Computed values

monoclinic ordered Mo0.5W0.5S2 [C2/m], free-standing 2D crystal, 3L by HSE06 hybrid DFT => calculated smallest direct gap 2.133 eV; vs observed: bulk Mo0.5W0.5S2 (alloy, P63/mmc): smallest direct gap = 1.86 eV (300 K, A exciton transition energy, exciton binding not added)
rhombohedral cesium oxide (Cs2O) [R-3m] by r2SCAN meta-GGA => calculated smallest direct gap 1.223 eV; vs observed: smallest direct gap = 2.2 eV (powder, 4.2 K, optical absorption)
hexagonal GaVC2 (gallium vanadium carbide) [P6_3mc], (11-20) surface, 4.9 Å slab by DFT-LDA => calculated smallest direct gap 0.438 eV
hexagonal NaBaP (sodium barium phosphide) [P-62m], (10-10) surface, 20.4 Å slab by DFT (PBE) => calculated smallest direct gap 0.569 eV
InGaSe2 [R3m] by PBE+D3(BJ) => calculated smallest direct gap 0.325 eV
monoclinic Si2GeN4 [P2_1/m] by DFT-LDA => calculated smallest direct gap 3.767 eV
GaAlS3 [C2/m], (100) surface, 22.7 Å film by RPBE => calculated smallest direct gap 1.487 eV
trigonal GaInNAs [P3m1], (11-20) surface, 7.4 Å slab by DFT-LDA => calculated smallest direct gap 0.569 eV
rhombohedral ordered GaTe0.5Se0.5 [R3m], free-standing 2D crystal, 3L by HSE06@PBE => calculated smallest direct gap 1.200 eV; vs observed: GaTe0.5Se0.5 (alloy, monoclinic, C2/m): band gap = 1.8 eV (nanostructure, photoluminescence)
W2MoSi6 [C222] by HSEsol => calculated smallest direct gap 0.977 eV
Hg2SeTe [P3m1], (11-20) surface, 9.1 Å film by revPBE => calculated smallest direct gap 0.825 eV
trigonal ordered Cd0.5Zn0.5S [P3m1], (11-20) surface, 5.9 Å slab by PBE0@PBE => calculated smallest direct gap 4.074 eV